DFT results

BiMg$_2$Na$_2$Sb [P4mm] by rev-vdW-DF2 → volume per atom 28.1 Å3/atom
Fe$_3$LuB$_2$ [P6/mmm] by DFT (PBE) → volume per atom 11.0 Å3/atom
AlSb [Pa$\bar{3}$] by DFT (PBE) → volume per atom 27.4 Å3/atom; vs experimental value: AlSb (F-43m): volume 28.86 Å³/atom (diffraction)
Cd$_3$MnNaP$_3$ [R3m] by r²SCAN+rVV10 → volume per atom 21.4 Å3/atom
ordered AgTe$_{0.5}$Se$_{0.5}$ [Pca2$_1$] by DFT (PBE) → volume per atom 25.8 Å3/atom
BaAl2Te4 [I422] by r²SCAN+rVV10 → volume per atom 35.1 Å3/atom; vs experimental value: BaAl2Te4 (P4/nbm): volume 34.77 Å³/atom (diffraction)
NbCs$_2$SBr$_5$ [I4mm] by HSE06 hybrid DFT → volume per atom 36.8 Å3/atom
AgNO3 [Pnma] by DFT (PBEsol) → volume per atom 13.5 Å3/atom; vs experimental value: AgNO3 (Pbca): volume 12.97 Å³/atom (diffraction)
KSiBO$_4$ [P6$_3$] by HSE06 hybrid DFT → volume per atom 11.7 Å3/atom
FeSr$_4$O$_5$ [Pmmn] by r²SCAN+U → volume per atom 16.0 Å3/atom
PtNa$_2$S$_3$ [C2/m] by DFT (PBE) → volume per atom 19.7 Å3/atom
FeKI$_4$ [P4/nbm] by r2SCAN meta-GGA → volume per atom 43.6 Å3/atom
ordered Ta$_{0.5}$Nb$_{0.5}$Te$_2$ [P$\bar{3}$m1] by r²SCAN+D4 → volume per atom 27.7 Å3/atom
Cu$_3$LiCl$_4$ [C2] by r2SCAN meta-GGA → volume per atom 19.3 Å3/atom
S [P3$_1$21] by r²SCAN+D4 → volume per atom 25.4 Å3/atom; vs experimental value: S (Fddd): volume 25.32 Å³/atom (diffraction)
K$_4$Rb$_2$O$_3$ [P$\bar{3}$m1] by r2SCAN meta-GGA → volume per atom 22.9 Å3/atom
Au$_3$Ac$_3$As$_4$ [I$\bar{4}$3d] by r²SCAN+rVV10 → volume per atom 25.3 Å3/atom
TiFe$_2$O$_4$ [C2/m] by r²SCAN+U → volume per atom 11.4 Å3/atom; vs experimental value: TiFe2O4 (Fd-3m): volume 11.14 Å³/atom (diffraction)
LaRbF$_4$ [P4/mmm] by DFT (PBEsol) → volume per atom 17.9 Å3/atom; vs experimental value: LaRbF4 (Pnma): volume 16.84 Å³/atom (295 K, diffraction)
RbNi3BiS2 [R-3m] by r²SCAN+rVV10 → volume per atom 22.3 Å3/atom
PtK$_2$Sb$_2$ [Cmcm] by r²SCAN+rVV10 → volume per atom 31.9 Å3/atom
ordered Hg$_{0.75}$Cd$_{0.25}$Se [I$\bar{4}$2m] by r²SCAN+rVV10 → volume per atom 28.9 Å3/atom
Ga$_{11}$Zn$_3$Zr$_4$ [Pmmm] by DFT (PBE) → volume per atom 17.5 Å3/atom
KHI$_2$ [I4/mcm] by r²SCAN+rVV10 → volume per atom 33.2 Å3/atom
NiHgAgCl$_6$ [Pc] by r²SCAN+rVV10 → volume per atom 22.4 Å3/atom
CuPt$_2$Mg [Fm$\bar{3}$m] by DFT (PBE) → volume per atom 14.7 Å3/atom
GeSi$_2$O$_6$ [P3$_2$] by r2SCAN meta-GGA → volume per atom 12.9 Å3/atom
K2Ta3I9 [C2/m] by rev-vdW-DF2 → volume per atom 35.8 Å3/atom
RhMnNa$_3$O$_3$F$_2$ [P3m1] by r²SCAN+U → volume per atom 11.7 Å3/atom
Cr$_2$InMn$_3$O$_9$ [P6$_3$cm] by r2SCAN meta-GGA → volume per atom 10.5 Å3/atom
SnNaC$_3$ [P$\bar{3}$m1] by r²SCAN+rVV10 → volume per atom 16.9 Å3/atom
MgGeP2 [P41212] by r²SCAN+rVV10 → volume per atom 22.8 Å3/atom